AuSbTe₂ (space group R3m, rhombohedral) by DFT-PBEsol -> volume 26.4 Å³ per atom
intermetallic Fe₂Co₃Al (space group P4/mmm, tetragonal) by DFT-PBE -> volume 11.6 Å³ per atom
CuPt-ordered AlInP₂ by MACE-MPA-0+D3(BJ) (machine-learned potential) -> volume 22.9 Å³ per atom
HfTiSi₂ (hafnium titanium silicide) (space group Pmn2₁, orthorhombic) by PET-OMat-S (machine-learned potential) -> volume 16.1 Å³ per atom
α-Sn (space group Fd-3m, cubic) by DFT (r2SCAN) -> volume 35.4 Å³ per atom; vs measured: volume 34.19 Å³/atom (diffraction)
LiO₆SbSr₃ (space group R-3c, rhombohedral) by MACE-MPA-0 (machine-learned potential) -> volume 14.6 Å³ per atom
cubic NaTaO3 (space group Pm-3m) by DFT-PBE -> volume 12.4 Å³ per atom; vs measured: volume 12.15 Å³/atom (diffraction)
SrMg₂N₂ (strontium magnesium nitride) (space group P-3m1, trigonal) by PET-OMAD-S (machine-learned potential) -> volume 14.2 Å³ per atom
Ta₄WC₅ (tantalum tungsten carbide) (space group I4/m, tetragonal) by PET-OMAD-S (machine-learned potential) -> volume 10.8 Å³ per atom
Sc₂O₃ (scandium oxide) (space group Pbcn, orthorhombic) by DFT (r2SCAN) -> volume 11.4 Å³ per atom; vs measured: Sc2O3 (Ia-3): volume 11.89 Å³/atom (296 K, diffraction)
Ca₃GeO (space group Imma, orthorhombic) by DFT (r2SCAN) -> volume 20.9 Å³ per atom; vs measured: Ca3GeO (Pm-3m): volume 21.14 Å³/atom (diffraction)
Mg4SnGeSi2N8 (space group P1) by DFT-PBEsol -> volume 11.7 Å³ per atom
B1 OZn by DFT-PBE -> volume 10.3 Å³ per atom; vs measured: OZn (P63mc): volume 11.90 Å³/atom (293 K, diffraction)
ScInN₂ (scandium indium nitride) (space group P4/mmm, tetragonal) by DFT (r2SCAN) -> volume 12.1 Å³ per atom
MgNi2O4 (space group I41/a) by DFT (LDA) (remark: doubtful) -> volume 9.6 Å³ per atom
beta-HgS (space group F-43m) by DFT-PBEsol -> volume 25.5 Å³ per atom; vs measured: volume 25.05 Å³/atom (diffraction)